Computed values

delafossite ScCuO2 in R-3m, +2.4% uniaxial strain along [0001]
functional: PBEsol
atomic volume: 13 Å3/atom
lab value: unstrained ScCuO2 (R-3m): volume = 12.75 Å³/atom (diffraction)